{"compound": "NiScLiSi", "space_group": "F-43m", "method": "PBE", "bulk modulus [GPa]": 110}
{"compound": "SrAg4In4", "space_group": "P4/nbm", "method": "r2SCAN", "theoretical density [g/cm³]": 7.34, "ΔE vs. competing phases [meV/atom]": 44, "E_coh [eV per atom]": 2.75, "total density of states (TDOS) at E_F [per eV per atom]": 0.28}
{"compound": "D019 SnFe3", "space_group": "P63/mmc", "method": "PBE", "site magnetic moment (max.) [μB]": 2.35, "saturation magnetic polarisation J_s [T]": 1.45, "abs(P(E_F)) [%]": 0.0, "energy advantage of parallel spin alignment over the best alternative arrangement [meV per magnetic atom]": 44, "experiment": "ordered moment 2.2 μB (for Fe, saturation magnetisation), saturation magnetisation 1.48 T (300 K)"}
{"compound": "PbCaF4", "space_group": "I41/amd", "method": "HSE06", "calculated direct band gap [eV]": 6.30}
{"compound": "ZnIn2Te4", "space_group": "I-42m", "method": "r²SCAN+rVV10", "average volume per atom [Å³ per atom]": 33.6}
{"compound": "I6BrCl", "space_group": "P1", "method": "HSE06", "calculated band-gap energy [eV]": 1.93}
{"compound": "MgTlLiTe2", "space_group": "I-4m2", "method": "r²SCAN+rVV10", "average volume per atom [Å³ per atom]": 29.6}
{"compound": "MnFe4Si3", "space_group": "Im-3m", "method": "r2SCAN", "E_form [eV per atom]": -0.25}
{"compound": "KC4N3", "space_group": "P-6m2", "method": "r2SCAN", "total magnetic moment per atom [μB per atom]": 0.00}
{"compound": "RuV3Ba2As4", "space_group": "C2/m", "method": "r2SCAN", "site magnetic moment (max.) [μB]": 1.58, "saturation magnetic polarisation J_s [T]": 0.00, "abs(P(E_F)) [%]": 0.0}
{"compound": "Li2CuN", "space_group": "P-3m1", "method": "HSE06", "calculated direct band gap [eV]": 1.05, "theoretical density [g/cm³]": 3.56, "ΔE vs. competing phases [meV/atom]": 10}
{"compound": "HBO", "space_group": "Pca21", "method": "r2SCAN", "theoretical density [g/cm³]": 1.81, "ΔE vs. competing phases [meV/atom]": 20, "E_coh [eV per atom]": 5.20}
{"compound": "TcVBr2Cl4", "space_group": "Cm", "method": "r²SCAN+U+rVV10", "E_form [eV per atom]": -1.10}
{"compound": "LiCo7", "space_group": "Im-3m", "method": "r2SCAN", "average volume per atom [Å³ per atom]": 10.9}
{"compound": "VCd2BiO6", "space_group": "Cmc21", "method": "HSE06", "calculated band-gap energy [eV]": 3.56, "experiment": "band gap 2.78 eV (powder, 295 K, diffuse reflectance)"}
{"compound": "MnTeO3", "space_group": "R3c", "method": "r²SCAN+rVV10", "average volume per atom [Å³ per atom]": 13.8}
{"compound": "MnNiPb2O6", "space_group": "R3", "method": "r²SCAN+U", "theoretical density [g/cm³]": 8.72, "ΔE vs. competing phases [meV/atom]": 91}
{"compound": "sulvanite Cu3NbS4", "space_group": "P-43m", "method": "r2SCAN", "average volume per atom [Å³ per atom]": 20.6, "experiment": "volume 20.80 Å³/atom (294 K, diffraction)"}
{"compound": "BiAgTe2", "space_group": "Pnma", "method": "PBEsol", "theoretical density [g/cm³]": 7.46, "experiment": "BiAgTe2 (phase not stated): density 8.14 g/cm³ (X-ray density)"}
{"compound": "GdMg3Ag4", "space_group": "Im-3m", "method": "r2SCAN", "E_form [eV per atom]": -0.11}
{"compound": "RbMo2O6", "space_group": "Cmmm", "method": "r2SCAN", "E_form [eV per atom]": -2.17}
{"compound": "Mg2NBr", "space_group": "R-3m", "method": "HSE06", "calculated direct band gap [eV]": 3.29}
{"compound": "MnTaO4", "space_group": "P-1", "method": "r²SCAN+U+rVV10", "E_form [eV per atom]": -2.70}
{"compound": "In2Ni3Li3", "space_group": "I-42d", "method": "r2SCAN", "average volume per atom [Å³ per atom]": 13.9}